Calculated properties

| Formula | Space group | Case | Method | Remark | Result | measured |
|---|---|---|---|---|---|---|
| ordered Cd0.6Hg0.4Se | #119 | [100] axis strained uniaxially by -1% | DFT (PBEsol) | - | volume 28.3 Å³/atom | - |
| RbNa2LaI6 | #146 | - | hybrid DFT (HSE06) | - | calculated band gap 4.58 eV | - |
| Ca8Zn3Ag | #89 | - | rev-vdW-DF2 | - | density of states within about 0.4 eV of the Fermi level 0.892 states/eV per atom | - |
| RbSiH2 | C2 | - | HSE03 | - | calculated band gap 2.70 eV | - |
| B1 ZnO | - | [001] axis strained uniaxially by +0.5% | AM05 | without LO-TO splitting | top optical phonon 254 cm-1 | unstrained ZnO (P63mc): highest zone-centre phonon = 551.7 cm⁻¹ (single crystal, 10 K, inelastic neutron scattering) |
| Dy2O2Se | #164 | - | DFT (r2SCAN) | - | volume 17.4 Å³/atom | - |
| BaZnGa2Al | #119 | [001] axis strained uniaxially by +1% | HSE03+SOC | - | volume 22.5 Å³/atom | - |
| RbC2N2Br | #12 | - | WC | - | volume 29.3 Å³/atom | - |